Simulation summary

1. TiNb$_2$N$_3$ in P$\bar{6}$m2, constrained to the TiW$_2$N$_3$ lattice: GGA-PBEsol e-ph resistivity at room temperature (I ∥ ab) 20.00 μΩ·cm, phonon-limited resistivity along the c axis at room temperature 94.62 μΩ·cm, dimensionless electron–phonon coupling λ$_{el}$-ph 0.239, electron mean free path λ (300 K) 9.044 nm
2. O3-NaRhO$_2$ in R$\bar{3}$m, +1% biaxial strain parallel to (0001): PBEsol on HSE06 bands with spin–orbit coupling isotropic average of the electron mobility at room temperature 42.00 cm² V⁻¹ s⁻¹, mean mobility of electrons parallel to the strained plane at room temperature 47.64 cm² V⁻¹ s⁻¹, electron drift mobility at room temperature, perpendicular to the strain plane 30.72 cm² V⁻¹ s⁻¹
3. SrBi$_2$O$_6$ in P$\bar{3}$1m: HSE06@PBE calculated band-gap energy 2.75 eV [lab value: optical gap = 2.0 eV (diffuse reflectance)]
4. Sc$_3$PtAu$_2$ in P$\bar{3}$m1: LDA electronic density of states near the Fermi level (within about 0.4 eV) 0.742 states/eV per atom, modulus of rigidity (Hill average) 41.14 GPa, Young's modulus E in the Hill approximation 112.4 GPa, max. Γ phonon freq. (computed cell) 227.7 1/cm, alloy formation enthalpy from the Pm$\bar{3}$m parent compounds ScAu and ScPt 2.991 meV/atom, Poisson's ratio (Hill) 0.366
5. NaZnSb in P4/nmm: GGA-PBEsol cell volume per atom 23.8 Å3/atom [lab value: volume = 24.61 Å³/atom (diffraction)]
6. Cs$_2$GeCl$_6$ in Fm$\bar{3}$m: GGA-PBEsol cell volume per atom 29.6 Å3/atom [lab value: volume = 29.56 Å³/atom (diffraction)]
7. rock-salt LiCl in Fm-3m, +1.2% biaxial strain in the (001) plane: r²SCAN (remark: doubtful) directionally averaged hole effective mass (harmonic mean) 1.147 m0
8. wurtzite BP: GFN1-xTB (tight binding) average electron effective mass 0.54 m0 [lab value: BP (zincblende, F-43m): electron mass = 0.67 m_e (300 K)]
9. B1 MgSe, under +5.4% shear between [110] and [001]: GGA-PBEsol speed of sound (longitudinal, polycrystalline) 5.410 km/s, aggregate shear-wave velocity V$_S$ 3.229 km/s, θ$_D$ from the mean sound velocity 390.6 K
10. alpha-Ti: GGA-PBEsol (remark: without LO-TO splitting) maximum zone-center phonon frequency (no LO-TO splitting) 193 1/cm
11. alpha-cristobalite GeO$_2$ in P4$_1$2$_1$2: GGA-PBE modulus of rigidity (Hill average) 23.70 GPa, Young's modulus E in the Hill approximation 51.42 GPa, single-crystal elastic constant C11 46.17 GPa, single-crystal elastic constant C12 3.38 GPa, single-crystal elastic constant C13 11.22 GPa [lab value: GeO2 (amorphous, glass): Young's modulus = 43.3 GPa; GeO2 (amorphous, vitreous): shear modulus = 18.1 GPa (298 K)]
12. zinc-blende BeSe in F-43m: GFN1-xTB (tight binding) max. Γ phonon freq. (computed cell) 619.2 1/cm